First-principles data

Formula; Symmetry; Method; Volume by a learned potential, on a structure that it relaxed and DFT didn't [Å³ per atom]; Formation energy by a learned potential, on a structure that it relaxed and DFT didn't [eV per atom]; Energy above rivals by a learned potential, on a structure that it relaxed and DFT didn't [meV per atom]; observed
GdOF; Pnma; a learned potential, on a structure that the potential relaxed and DFT didn't; 12.21; -4.053; 91; GdOF (R-3m): formation enthalpy -1201 kJ/mol (powder, 298 K, oxide melt drop solution calorimetry)